{"formula": "NiSi2", "sg": "Fm-3m", "case": "+4.5% shear strain between [001] and [110]", "xc": "GFN1-xTB (tight binding)", "softest optical mode frequency at q = 0 (negative if unstable) [cm^-1]": 157.4}
{"formula": "rock-salt yttrium monosulfide", "case": "+2% uniaxial strain parallel to [110]", "xc": "PBE", "atomic volume [Å^3/atom]": 21.2, "experimental value": "unstrained YS (Fm-3m): volume 20.65 Å³/atom (diffraction)"}
{"formula": "2H-tin disulfide", "xc": "PBE+rVV10L", "me* [mₑ]": 0.43}
{"formula": "L21 HfNi2Al", "xc": "LDA", "density of electronic states g(E) within roughly 0.2 eV on either side of the Fermi level [states/eV per atom]": 0.694, "mean Fermi speed [10⁵ m/s]": 3.866, "G_Hill [GPa]": 49.75, "aggregate Young's modulus Y (VRH) [GPa]": 137.2, "elastic tensor component C11 [GPa]": 253.3, "elastic tensor component C12 [GPa]": 156.4}
{"formula": "Ti3AlB", "sg": "#221", "case": "cell parameters taken from Ti3AlC", "xc": "PBEsol", "density of electronic states g(E) within roughly 0.2 eV on either side of the Fermi level [states/eV per atom]": 0.551}
{"formula": "aluminum arsenide", "xc": "GFN1-xTB (tight binding)", "atomic volume [Å^3/atom]": 21.7, "experimental value": "volume 22.67 Å³/atom (diffraction)"}
{"formula": "CdSe", "sg": "Cmc21", "xc": "PBEsol", "G_Hill [GPa]": 14.89, "aggregate Young's modulus Y (VRH) [GPa]": 40.79, "νH": 0.370, "polycrystalline longitudinal sound velocity [km s⁻¹]": 3.581, "shear sound speed (polycrystalline) [km s⁻¹]": 1.627, "Debye temperature from elastic constants [K]": 179.3, "experimental value": "CdSe (P63mc): shear modulus 15.3 GPa, Young's modulus 42 GPa, Poisson's ratio 0.37, longitudinal speed of sound 3.63 km/s, transverse speed of sound 1.59 km/s, Debye temperature 180 K"}
{"formula": "rock-salt strontium oxide", "case": "(001) in-plane biaxial strain of +2.25%", "xc": "GW (G0W0 from PBE)", "calculated lowest direct band-gap energy E_dir [eV]": 5.025, "experimental value": "unstrained SrO (NaCl type, Fm-3m): smallest direct gap 5.79 eV (single crystal, 2 K, direct gap at X point)"}
{"formula": "B2 ZrOs", "xc": "PBEsol", "bulk modulus B0 [GPa]": 228}
{"formula": "matlockite-type BaFCl", "case": "under an applied pressure of 1.5 GPa", "xc": "PBEsol", "G_Hill [GPa]": 21.92, "aggregate Young's modulus Y (VRH) [GPa]": 58.07, "elastic tensor component C11 [GPa]": 85.90, "elastic tensor component C12 [GPa]": 33.67, "elastic tensor component C13 [GPa]": 45.04, "experimental value": "BaFCl (P4/nmm) at ambient pressure: C11 71.9 GPa (sound velocities), C12 28.2 GPa (sound velocities), C13 31.9 GPa (sound velocities)"}
{"formula": "lithium", "sg": "#225", "xc": "r2SCAN", "atomic volume [Å^3/atom]": 20.9, "experimental value": "volume 21.35 Å³/atom (diffraction)"}
{"formula": "BeZnS2", "sg": "#160", "case": "+1% uniaxial strain parallel to [0001]", "xc": "PET-MAD-S 1.6 (machine-learned potential)", "atomic volume [Å^3/atom]": 17.1}
{"formula": "fluorite-type PtAl2", "sg": "Fm-3m", "case": "+3% biaxial strain in the (110) plane", "xc": "PBE+rVV10L", "remark": "without LO-TO splitting", "ω_max(Γ) [cm^-1]": 291}
{"formula": "ScAg2In", "sg": "#225", "xc": "PBEsol", "remark": "without LO-TO splitting", "ω_max(Γ) [cm^-1]": 201}
{"formula": "zinc telluride", "case": "(001) in-plane biaxial strain of -1.5%", "xc": "r2SCAN", "strain energy [meV atom⁻¹]": 2.934, "average of the two in-plane principal stresses (tension taken as positive) [GPa]": -1.107}
{"formula": "beta-tin", "case": "(001) in-plane biaxial strain of +3%", "xc": "r2SCAN", "softest optical mode frequency at q = 0 (negative if unstable) [cm^-1]": 41.32}
{"formula": "ordered Mg0.5Zn0.5O", "sg": "#187", "case": "(0001) in-plane biaxial strain of -2%", "xc": "GW (G0W0 from PBE)", "calculated lowest direct band-gap energy E_dir [eV]": 3.850, "experimental value": "Mg0.5Zn0.5O (alloy, P63mc): band gap 4.5 eV (film)"}
{"formula": "zinc-blende CdTe", "sg": "F-43m", "xc": "PBE", "atomic volume [Å^3/atom]": 36.3, "experimental value": "volume 34.01 Å³/atom (diffraction)"}
{"formula": "rock-salt barium sulfide", "sg": "#225", "case": "(111) in-plane biaxial strain of -1.5%", "xc": "r2SCAN", "me* [mₑ]": 0.44}
{"formula": "cubic barium stannate", "case": "under an applied pressure of 5 GPa", "xc": "PET-OMAD-S (machine-learned potential)", "polycrystalline longitudinal sound velocity [km s⁻¹]": 6.486, "shear sound speed (polycrystalline) [km s⁻¹]": 3.745, "Debye temperature from elastic constants [K]": 518.4, "experimental value": "BaSnO3 (Pm-3m): longitudinal speed of sound 6.37 km/s (at 95% of full density, at room temperature, by ultrasonic pulse-echo, on a polycrystal); BaSnO3 (cubic, Pm-3m) at ambient pressure: transverse speed of sound 3333 m/s (single crystal, 298 K), Debye temperature 497 K (single crystal, calorimetric)"}
{"formula": "rock-salt CdS", "sg": "Fm-3m", "xc": "r2SCAN+D4", "formation energy per atom [eV atom⁻¹]": -0.77, "experimental value": "CdS (wurtzite, P63mc): formation enthalpy -157 kJ/mol (298 K)"}
{"formula": "magnesium oxide", "case": "(111) in-plane biaxial strain of -2.4%", "xc": "LAK", "reciprocal of the direction-averaged inverse hole effective mass [mₑ]": 0.917, "strain energy [meV atom⁻¹]": 15.83, "average of the two in-plane principal stresses (tension taken as positive) [GPa]": -11.44}
{"formula": "Ca3GeN", "sg": "Pm-3m", "xc": "r2SCAN", "atomic volume [Å^3/atom]": 22.0, "experimental value": "volume 21.53 Å³/atom (diffraction)"}
{"formula": "HfNiGe", "sg": "F-43m", "case": "-3.6% biaxial strain in the (001) plane", "xc": "r2SCAN", "me* [mₑ]": 0.71}
{"formula": "SrBe2N2", "sg": "#140", "xc": "PET-OMAD-S (machine-learned potential)", "average lattice thermal conductivity at room temperature [W/(m K)]": 14.49, "κL perpendicular to c at room temperature [W/(m K)]": 17.95, "c-axis phonon thermal conductivity κph at room temperature [W/(m K)]": 7.551, "κl,avg (300 K, no isotope scattering) [W/(m K)]": 14.55}
{"formula": "Ti2AlC MAX phase", "sg": "P63/mmc", "case": "at 15 GPa", "xc": "PBE", "atomic volume [Å^3/atom]": 12.8}
{"formula": "breithauptite (nickel antimonide)", "sg": "#194", "xc": "r2SCAN", "300 K lattice-scattering resistivity in the basal plane [uOhm cm]": 7.742, "e-ph resistivity at room temperature (I ∥ c) [uOhm cm]": 10.05, "e-ph coupling constant": 0.278, "electron mean free path λ (300 K) [nm]": 12.85}
{"formula": "indium nitride", "xc": "PBEsol", "G_Hill [GPa]": 54.16, "aggregate Young's modulus Y (VRH) [GPa]": 143.4, "elastic tensor component C11 [GPa]": 215.6, "elastic tensor component C12 [GPa]": 107.7, "elastic tensor component C13 [GPa]": 88.98, "elastic tensor component C33 [GPa]": 223.0, "experimental value": "C12 104 GPa (298 K); InN (P63mc): C11 225 GPa (film, grazing-incidence inelastic x-ray scattering), C13 108 GPa (film, grazing-incidence inelastic x-ray scattering), C33 265 GPa (film, grazing-incidence inelastic x-ray scattering)"}
{"formula": "VNbCN", "sg": "#156", "xc": "r2SCAN", "in-plane ρ0 × λ (⊥ c) [10⁻¹⁶ Ω m²]": 9.921, "c-axis resistivity–mean free path product [10⁻¹⁶ Ω m²]": 10.51}
{"formula": "B2 PdCu", "sg": "#221", "xc": "PBEsol", "mean Fermi speed [10⁵ m/s]": 3.686, "free-carrier plasma energy averaged over all directions [eV]": 5.974, "bulk resistivity × MFP, directional mean [10⁻¹⁶ Ω m²]": 8.475}
{"formula": "cubic magnesium silicide", "xc": "PBEsol on HSE06 bands+SOC", "remark": "doubtful", "direction-averaged hole drift mobility at room temperature [cm² V⁻¹ s⁻¹]": 156.4, "experimental value": "hole mobility 70 cm²/(V s) (antifluorite, 298 K)"}
{"formula": "VAl2", "sg": "#191", "xc": "WC", "calculated band gap [eV]": 0.00}